DD-r2SCANH predicts that half-Heusler MgLiP has a difference between the lowest direct and fundamental band gaps (E<sub>dir</sub> − E<sub>g</sub>) in DD-r2SCANH of 1.26 eV.

r2SCAN meta-GGA gives Ga<sub>4</sub>Co<sub>2</sub>Ba (P4/mmm) (spin-paired calculation) a V/N of 19.1 Å^3/atom.

r2SCAN+U predicts that VFeO<sub>3</sub> (R3c) has a calculated smallest direct gap of 1.31 eV.

r2SCAN meta-GGA gives Os<sub>3</sub>WB (P6<sub>3</sub>/mmc) a volumetric mass density of 19.54 g/cm^3, a formation energy ΔE<sub>cp</sub> relative to the most competing phases of 251 meV atom⁻¹, a cohesive energy of 7.60 eV per atom and a Fermi-level density of states of 0.46 per eV per atom.

Experimentally, Co3S4 (Fd-3m) has a volume of 14.91 Å³/atom (diffraction). r2SCAN meta-GGA predicts that Co<sub>3</sub>S<sub>4</sub> (C2/m) has a V/N of 14.6 Å^3/atom.

PBEsol with Hubbard-I f levels predicts that Sm3AgC (Pm-3m) has a calculated Hubbard-I band gap, where it vanishes or is determined by a 4f level of 0.0 eV.

HSE06 hybrid DFT gives cubic perovskite MgKH<sub>3</sub> a calculated E<sub>gap</sub> of 3.54 eV.

r2SCAN meta-GGA predicts that Co<sub>3</sub>LaGe<sub>2</sub> (P6/mmm) has a magnetic moment of 0.00 μ_B/atom.

r2SCAN+U+rVV10 gives MgCrO3 (Pc) a V/N of 9.5 Å^3/atom.

DFT (PBE) gives Fe<sub>2</sub>CsO<sub>3</sub>Cl (R3m) a volumetric mass density of 2.84 g/cm^3 and a cohesive energy of 4.22 eV per atom.

r2SCAN meta-GGA predicts that Mn<sub>4</sub>KAsS<sub>3</sub> (Cmmm) has a volumetric mass density of 3.57 g/cm^3, a formation energy ΔE<sub>cp</sub> relative to the most competing phases of 40 meV atom⁻¹ and a cohesive energy of 3.81 eV per atom.

r2SCAN+rVV10 gives MnSbO4 (I41md) a max. atomic moment of 3.41 Bohr magnetons, a magnetic polarization J of 0.71 T, a Fermi-level spin polarization magnitude of 100 % and an energy of the lowest non-ferromagnetic order relative to the ferromagnetic state of 53 meV per magnetic atom.

r2SCAN+rVV10 predicts that Ba3BN3 (P4/mmm) has an E<sub>f</sub> of -1.06 eV per atom.

r2SCAN+U gives CrFeCa<sub>2</sub>O<sub>5</sub> (Ima2) a calculated E<sub>gap</sub> of 1.72 eV.

r2SCAN meta-GGA predicts that Pd<sub>6</sub>BiTe<sub>3</sub> (C2/m) has a bulk modulus B<sub>0</sub> of 112 GPa.

PBEsol's harmonic phonons predicts that antifluorite Li2Te (Fm-3m) has a band-gap ZPR (fixed lattice) of -133 meV and a band gap renormalization at 300 K (fixed lattice) of -210 meV.